First-principles data

formula  symmetry  system  experimental value  method  remark  result
monoclinic Li2GeSe3  Cc, no. 9  -  -  HISS  doubtful  electron band mass 0.91 m_0
InAlPAs  R3m  +0.5% biaxial strain in the (0001) plane  -  PET-MAD-S 1.6 (machine-learned potential)  -  lattice thermal conductivity at room temperature, averaged over x, y and z 32.87 W m-1 K-1; phonon thermal conductivity κ_ph in the plane normal to c at room temperature 34.66 W m-1 K-1; phonon thermal conductivity along the c-axis at room temperature 29.29 W m-1 K-1; orientation-averaged phonon thermal conductivity at room temperature for isotopically pure material 32.94 W m-1 K-1
trigonal TaTiSiC3  P3m1, no. 156  -  -  SCAN+rVV10  -  volume 12 A^3/atom
monoclinic BaAg2SiS2Te2  C2, no. 5  -  -  r²SCAN  -  theoretical lowest direct band-gap energy E_dir 1.103 eV
rhombohedral BaAg2Al  R-3m, no. 166  -  -  GGA-PBEsol  -  volume 26 A^3/atom
rhombohedral B6Ge  R-3m, no. 166  -  -  PET-OMat-S (machine-learned potential)  -  single-crystal elastic constant C44 80.85 GPa; Poisson's ratio ν_H in the Hill approximation 0.227; polycrystalline longitudinal sound velocity 9.119 km s⁻¹; polycrystalline transverse sound velocity 5.421 km s⁻¹; elastic Debye temperature θ_D 843.3 K
orthorhombic Ga3AlAsSbP2  Pmm2, no. 25  -  -  HISS+SOC  -  theoretical bandgap energy 1.5 eV
cubic KLiSO4  F-43m, no. 216  -  -  r²SCAN  -  formation enthalpy -2.1 eV per atom
trigonal LiAu2ZnAl  P3m1, no. 156  with the lattice vectors of MgAu2ZnAl  -  GGA-PBEsol  -  density of electronic states g(E) within roughly 0.2 eV on either side of the Fermi level 0.351 states/eV per atom; isotropically averaged Drude plasma energy 6.959 eV; ħω_p,ab 6.469 eV; free-carrier plasma energy in the c direction 7.846 eV; orientationally averaged ρλ figure of merit 10.12 10⁻¹⁶ Ω m²; ρλ perpendicular to the c-axis 11.80 10⁻¹⁶ Ω m²
cubic HfVW2  F-43m, no. 216  -  -  PET-OMAD-S (machine-learned potential)  -  formation enthalpy 0.1 eV per atom
orthorhombic Ti6Nb3NiPd2  Cmmm, no. 65  -  -  HSE  -  formation enthalpy -0.3 eV per atom
orthorhombic PdNi2AgSn2  Cmmm, no. 65  under biaxial strain of +1.6% in the (100) plane  -  HSE  -  density of electronic states g(E) within roughly 0.2 eV on either side of the Fermi level 0.419 states/eV per atom; E(ε) − E(0) 3.780 meV atom⁻¹; average in-plane stress (tensile positive) 2.004 GPa
orthorhombic V3CuAg  Cmcm, no. 63  -  -  rev-vdW-DF2  -  density of electronic states g(E) within roughly 0.4 eV on either side of the Fermi level 0.846 states/eV per atom
Na2Li2Cl3Br  P4/mmm  -  -  r²SCAN  -  formation enthalpy -2.0 eV per atom
monoclinic IBr  P21/c, no. 14  with the lattice vectors of ICl  -  HSE06+D3(BJ)  -  theoretical lowest direct band-gap energy E_dir 2.664 eV
tetragonal Mg2AgGaTe4  I-42m, no. 121  +4.5% strain applied along the [001] axis  -  PET-OMAD-S (machine-learned potential)  without LO-TO splitting  highest-frequency Γ mode without LO–TO splitting 259 1/cm
rhombohedral In3Ga2P2Sb3  R3m, no. 160  -  -  SOGGA  -  formation enthalpy 0.0 eV per atom
monoclinic Ca5SeS3Te  Cm, no. 8  -  -  GGA-PBEsol  -  K_0 53 GPa
trigonal HfNbN2  P-3m1, no. 164  2/2 superlattice  -  GGA-PBEsol  -  300 K lattice-scattering resistivity in the basal plane 61.48 micro-ohm cm; ρ_ph(300 K) along c 39.30 micro-ohm cm; dimensionless electron–phonon coupling λ_el-ph 0.524; electronic mean free path at room temperature 4.463 nm
VNi2Ga  Fm-3m  -  a = 5.806 Å (diffraction)  GGA-PBEsol  -  a-axis lattice constant 5.724 Å; theoretical density 8.431 g/cc; nearest-neighbor distance averaged over all atoms 2.479 Å
trigonal Y2AuCuGe2  P3m1, no. 156  -  -  GGA-PBEsol  without LO-TO splitting  highest-frequency Γ mode without LO–TO splitting 218 1/cm
monoclinic TaTiGe2  P2/m, no. 10  -  -  r²SCAN+SOC  -  formation enthalpy -0.3 eV per atom
orthorhombic Ta2NbTiS8  Pmm2, no. 25  -  -  TM  doubtful: it includes the strain energy of another functional's geometry  formation enthalpy -1.2 eV per atom
orthorhombic Rb4I3BrF4  Amm2, no. 38  -  -  r²SCAN  -  distance from fluorine to the furthest atom in its first coordination sphere 2.949 Å